GGA-PBE run on beta-tin Si [I4_1/amd, tetragonal] finished: mean atomic volume = 15.3 A^3/atom; vs measured: Si (Fd-3m): volume = 20.02 Å³/atom (diffraction)
GGA-PBE run on Cd2AgZn [Fm-3m] finished: mean atomic volume = 19.1 A^3/atom
PET-MAD-S 1.6 (machine-learned potential) run on Ag2Ga3Al3 [P-4m2] finished: bulk modulus K = 82 GPa
r²SCAN run on hexagonal GaP finished: isotropic shear modulus μ (Hill approximation) = 58.25 GPa, E_Hill = 143.2 GPa, elastic modulus C11 = 173.6 GPa, elastic modulus C12 = 54.30 GPa, elastic modulus C13 = 35.44 GPa; vs measured: GaP (F-43m): Young's modulus = 140 GPa; GaP (zincblende, F-43m): shear modulus = 58 GPa (isotropic polycrystal average)
GGA-PBE run on ordered CoNiSi0.75Ge0.25 [Pm, monoclinic] finished: mean atomic volume = 11.1 A^3/atom
GGA-PBE run on MnCoB2 [P2_1/m, monoclinic] finished: DOS near EF (about ±0.2 eV) = 0.625 states/eV per atom, spin polarisation near the Fermi level = -50.42 %, largest atomic spin magnetic moment = 1.414 μ_B
GGA-PBE run on Ti2CSn MAX phase [P63/mmc] finished: mean atomic volume = 15.1 A^3/atom
HSE06@PBE run on ordered GaSe0.5S0.5 [P-6m2, hexagonal], -1.5% biaxial strain in the (0001) plane finished: computed Eg = 2.05 eV
LDA run on WS2 [P63/mmc], -3% biaxial strain in the (0001) plane finished: mean atomic volume = 16.3 A^3/atom; vs measured: unstrained WS2 (P63/mmc): volume = 17.68 Å³/atom (diffraction)
r²SCAN run on ordered W0.5Mo0.5S1.75Se0.25 [Pm, monoclinic], -1.5% biaxial strain in the (001) plane (remark: doubtful) finished: electron effective mass m* = 0.59 m0
r²SCAN run on TiVSi4 [P2/c, monoclinic], +1% uniaxial strain along [100] finished: DOS near EF (about ±0.4 eV) = 0.362 states/eV per atom, strain energy Es = 0.961 meV/atom, uniaxial stress (tension positive) = 2.336 GPa
SevenNet-0 (machine-learned potential) run on ordered K1.5Na0.5TeO3 [P-3, trigonal] finished: mean atomic volume = 19.6 A^3/atom
GGA-PBEsol run on SiO2 [I4/mmm, tetragonal] finished: computed minimum direct band gap = 5.523 eV; vs measured: SiO2 (P42/mnm): optical gap = 8.75 eV (single crystal, 290 K, optical absorption threshold)
GGA-PBEsol run on cinnabar-type HgTe, -0.75% uniaxial strain along [1-100] finished: a = 4.489 angstrom, cell parameter along the c axis = 10.19 angstrom, calculated density = 9.148 g/cm3, average nearest-neighbor distance ⟨dNN⟩ = 2.746 angstrom, minimum first-shell distance around Hg = 2.746 angstrom, maximum distance from Hg to its first-shell neighbors = 3.105 angstrom; vs measured: unstrained HgTe (F-43m): density = 8.081 g/cm³ (single crystal, 290 K)
GGA-PBEsol run on Mg2Cd2SeTe3 [Fmm2] finished: electron effective mass m* = 0.12 m0
WC run on HfTaNbC3 [P3m1] (remark: doubtful: it includes the strain energy of another functional's geometry) finished: formation energy per atom = -0.80 eV/atom